crystal; space group; system; expt.; functional; remark; result
magnesium tin oxide MgSnO2; P4mm; -; -; HSE06@PBE; -; calculated electronic band gap 2.79 eV
intermetallic CoAgAl; P3m1; -; -; PET-OMat-S (machine-learned potential); -; "isotropic shear modulus μ (Hill approximation) 40.33 GPa; Young's modulus (Voigt–Reuss–Hill average) 107.9 GPa; C11 175.7 GPa; C12 90.29 GPa; C13 65.97 GPa; C33 198.0 GPa"
tungsten molybdenum carbide WMo6C7; P-6m2; under biaxial strain of -1.6% in the (11-20) plane; -; PBEsol; -; volume per atom 10.0 Å3/atom
Si2GeN4; P21/m; -1% uniaxial strain along [010]; -; PBEsol; -; "hole effective mass (harmonic mean over directions) 1.174 m_0; E(ε) − E(0) 1.579 meV per atom; σ_uniaxial (tensile > 0) -4.570 GPa"
Ni2TeSe2O8; C2/c; -; -; PBE+U; -; E_f -1.33 eV/atom
Ga4PSb2As; Pm; -; -; MACE-MPA-0 (machine-learned potential); -; volume per atom 25.7 Å3/atom
hafnium niobium carbide HfNb4C5; R-3m; +2.4% biaxial strain in (0001), no Poisson relaxation; -; MACE-MPA-0 (machine-learned potential); -; "E(ε) − E(0) 28.14 meV per atom; average of the two in-plane principal stresses (tension taken as positive) 15.30 GPa"
vanadium tin germanide V6SnGe; Pm-3; under biaxial strain of -3% in the (001) plane; -; PBE; -; volume per atom 13.9 Å3/atom
ScBiFe2O6; R3; -; -; r²SCAN+rVV10; not the ground state; calculated electronic band gap 0.93 eV
lithium cadmium tin sulfide Li2CdSnS4; Pmn21; under biaxial strain of +2.4% in the (001) plane; -; PBEsol; -; "longest Li bond length in the first coordination shell 2.492 Å; ε⊥ (normal to the (001) plane) -1.790 %"
Ca5Ge3H; I4/mcm; shear strain of +2.25% between the [100] and [001] directions; -; PBE+D3(BJ); -; "E(ε) − E(0) 1.247 meV per atom; shear stress 0.785 GPa"
barium calcium silicide BaCaSi4; P2/m; -; -; PBEsol; -; ⟨dNN⟩ (Ca site, 18-fold coordination) 3.588 Å
cobalt ruthenium silicide CoRu2Si6; P-3m1; -; -; PBE; -; DOS within ~0.2 eV of EF 0.428 states/eV per atom
ZrTaSi2; P21/m; -; -; PET-MAD-S 1.6 (machine-learned potential); -; lowest zone-centre optic mode frequency (negative when imaginary) 110.5 1/cm
cadmium telluride; P6222; -; "CdTe (F-43m): shear modulus = 14 GPa (polycrystal, 298 K), Poisson's ratio = 0.4, longitudinal speed of sound = 3.08 km/s; CdTe (phase not stated): Debye temperature = 158 K (bulk value); CdTe (zincblende, F-43m): Young's modulus = 37 GPa, transverse speed of sound = 1.7 km/s (300 K)"; r²SCAN; -; "isotropic shear modulus μ (Hill approximation) 18.14 GPa; Young's modulus (Voigt–Reuss–Hill average) 47.71 GPa; ν_VRH 0.315; speed of sound (longitudinal, polycrystalline) 3.259 km s⁻¹; polycrystalline transverse sound velocity 1.694 km s⁻¹; Debye temperature from elastic wave velocities 178.7 K"
chromium iron cobalt nitride CrFeCo2N4; Cm; under biaxial strain of -0.5% in the (001) plane; -; LDA; -; DOS within ~0.2 eV of EF 0.719 states/eV per atom
La2FeAlO6; P4/mmm; -; -; PET-OMat-S (machine-learned potential); -; lowest zone-centre optic mode frequency (negative when imaginary) -111.3 1/cm
indium gallium phosphide In5GaP6; P-4m2; uniaxial strain ∥ [001]: +1%; -; PET-OMat-S+D3(BJ) (machine-learned potential); -; volume per atom 24.7 Å3/atom
cobalt dioxide; -; 2D slab, εyy = +3.2%, other strain components zero, y in-plane and ⊥ shortest lattice vector; -; r²SCAN; -; ionisation energy 8.11 eV
lead germanide PbGe; P63/mmc; -; -; PET-MAD-S 1.6 (machine-learned potential); doubtful: it relaxed to a cell whose proportions differ from the given one's by over 8%; ΔE relative to I-4m2 37.76 meV per atom
Na3Ag3P2; Pmmm; -; -; MACE-MPA-0 (machine-learned potential); -; E_f -0.02 eV/atom
cobalt vanadium ruthenium oxide CoV2RuO6; R3; -; -; r²SCAN; doubtful; E_f -1.97 eV/atom
rock salt strontium sulphide; Fm-3m; -; volume = 27.27 Å³/atom (diffraction); PBEsol; -; volume per atom 26.7 Å3/atom
barium lead hafnium oxide BaPbHf2O6; P4/mmm; -; -; PBE; doubtful: it includes the strain energy of another functional's geometry; E_f -2.84 eV/atom